With r2SCAN+rVV10, we obtain for orthorhombic ZnSnSCl2 [Cmcm, No. 63] (-1.6% uniaxial strain along [001]) an average volume per atom of 22.2 A^3/atom.
Calculations on tetragonal VFe3 [I4/mmm, No. 139] with mBEEF (remark: doubtful: it includes the strain energy of another functional's geometry) yield an enthalpy of formation of -0.12 eV per atom.
Calculations on rhombohedral Ba2Pd6SiAs [R-3m, No. 166] with PET-OMat-S (machine-learned potential) yield an average volume per atom of 21.9 A^3/atom.
With GFN1-xTB (tight binding), we obtain for trigonal W2MoS2Se4 [P3m1, No. 156] (remark: doubtful: it relaxed to a cell whose proportions differ from the given one's by over 8%) a calculated band gap E_g of 1.11 eV.
With rVV10+SOC, we obtain for monoclinic MnCoO4 [P21, No. 4] (remark: doubtful) a magnetization M of 0.33 μB per atom.
Calculations on C4N5S3 [P-1] with vdW-DF2 yield a mean density of states in a window of roughly ±0.4 eV centred on E_F of 0.186 states/eV per atom.
With r2SCAN+rVV10, we obtain for hexagonal tungsten diselenide (WSe2) [P-6m2, No. 187] (+5.4% shear strain between [11-20] and [1-100]) (remark: doubtful) a m_e* of 0.54 m_0.
With r²SCAN, we obtain for tetragonal CaPd2SiP [I4mm, No. 107] (+1% uniaxial strain along [100]) an average volume per atom of 17.0 A^3/atom.
With r²SCAN, we obtain for orthorhombic perovskite bismuth indate [Pna21, No. 33] (-1.6% uniaxial strain along [010]) an average volume per atom of 14.1 A^3/atom. When unstrained BiInO3 (Pna21) is measured, the volume is 13.99 Å³/atom (diffraction).
With r²SCAN, we obtain for Mn6NiBi2 [P-62m] (remark: not the ground state; doubtful: it relaxed to a cell whose proportions differ from the given one's by over 8%) an average volume per atom of 19.1 A^3/atom.
With HSE06, we obtain for tetragonal YInOSe2 [P4/nmm, No. 129] a calculated band gap E_g of 1.67 eV.
Calculations on monoclinic HgZn4SeTe4 [Cm, No. 8] (at 6 GPa) with HSE06 yield an average volume per atom of 26.1 A^3/atom.
With PBEsol, we obtain for cubic NbMnRuGa [F-43m, No. 216] an enthalpy of formation of -0.31 eV per atom.
With PET-OMat-S (machine-learned potential), we obtain for tetragonal TiMnAu4Zn2 [P4/mmm, No. 123] (remark: without LO-TO splitting) a highest optical phonon frequency at Γ of 207 cm⁻¹.
With vdW-DF2, we obtain for monoclinic Cu2HgSnS3Se [Cm, No. 8] an enthalpy of formation of -0.34 eV per atom.
With PET-OMAD-S (machine-learned potential), we obtain for tetragonal Cu8Si [I4/mmm, No. 139] a bulk modulus B_0 of 147 GPa.
With optB88-vdW, we obtain for half-Heusler LiInGe a mean density of states in a window of roughly ±0.2 eV centred on E_F of 0.057 states/eV per atom, an isotropic shear modulus μ (Hill approximation) of 29.80 GPa, a VRH-averaged elastic modulus E of 71.47 GPa, an elastic modulus C11 of 75.43 GPa, an elastic modulus C12 of 21.67 GPa and an elastic modulus C44 of 31.93 GPa.
Calculations on tetragonal BeCu2GeS4 [I-4, No. 82] with GW (G0W0 from r2SCAN) yield a calculated band gap E_g of 2.09 eV.
With OFR2, we obtain for ZrPdPtTl [F-43m] a mean density of states in a window of roughly ±0.2 eV centred on E_F of 0.619 states/eV per atom and a ⟨v_F⟩ of 4.667 10⁵ m/s.
Calculations on orthorhombic tantala (Ta2O5) [Pmmn, No. 59] (-1% uniaxial strain along [100]) with PET-OMat-S+D3(BJ) (machine-learned potential) yield an average volume per atom of 13.9 A^3/atom. In experiments on unstrained Ta2O5 (Pmmm), the volume is 12.73 Å³/atom (diffraction).
With HSE06, we obtain for monoclinic CuAgS3 [C2, No. 5] a calculated band gap E_g of 0.00 eV.
With PBEsol, we obtain for tetragonal MnNi2Sb [P4/mmm, No. 123] (on the lattice of MnNi2As) (remark: doubtful: it relaxed to a cell whose proportions differ from the given one's by over 8%) a magnetization M of 0.00 μB per atom. In the lab, unstrained MnNi2Sb (L21, Fm-3m) shows a saturation moment per atom of 0.88 μB (spontaneous magnetisation at 4.2 or 5 K).
Calculations on monoclinic C2H4N2S2 [P21/c, No. 14] with HISS+SOC yield a calculated direct band gap of 3.645 eV and a directional harmonic mean hole mass ⟨1/m_h*⟩⁻¹ of 1.757 m_0.
Calculations on rhombohedral Nb3Ru4Sn [R-3m, No. 166] with optB88-vdW (remark: doubtful: it includes the strain energy of another functional's geometry) yield an enthalpy of formation of -0.10 eV per atom.
Calculations on trigonal zinc antimonate (ZnSb2O6) [P-31m, No. 162] with LDA yield a m_e* of 0.19 m_0.
Calculations on monoclinic Au3Cu7 [C2/m, No. 12] with PET-OMAD-S (machine-learned potential) yield an isotropic shear modulus μ (Hill approximation) of 44.43 GPa, a VRH-averaged elastic modulus E of 121.5 GPa, a ν_H of 0.367, a polycrystalline longitudinal sound velocity of 4.012 km/s, a polycrystalline transverse sound velocity of 1.840 km/s and a Θ_D (elastic) of 261.8 K.
Calculations on rhombohedral carbon diselenide (CSe2) [R-3c, No. 167] with MACE-MPA-0+D3(BJ) (machine-learned potential) yield an enthalpy of formation of 0.69 eV per atom.
Calculations on orthorhombic Mn2Fe2Ni3 [Imm2, No. 44] with PBEsol (remark: doubtful) yield an enthalpy of formation of -0.01 eV per atom.
Calculations on tetragonal Sr2HfSnO6 [P4/mmm, No. 123] with TASK yield a calculated band gap E_g of 4.27 eV.
With rVV10, we obtain for cubic uranium antimonide (USb) [Pm-3m, No. 221] an elastic modulus C12 of 53.73 GPa, an elastic modulus C44 of 26.11 GPa, a maximum spin magnetic moment on a single atom of 2.546 μB, a ν_H of 0.331, a polycrystalline longitudinal sound velocity of 3.224 km/s and a polycrystalline transverse sound velocity of 1.619 km/s. When USb (NaCl type, Fm-3m) is measured, the ordered moment is 2.82 μB (for U, extrapolated to 0 K, neutron diffraction).
Calculations on tetragonal Pr2ZnSi [P4/mmm, No. 123] with PBEsol+SOC yield a maximum spin magnetic moment on a single atom of 1.915 μB and a magnitude of the largest atomic orbital magnetic moment of 1.506 μB.
With PBEsol, we obtain for marcasite-type iridium pernitride a mean density of states in a window of roughly ±0.2 eV centred on E_F of 0.358 states/eV per atom.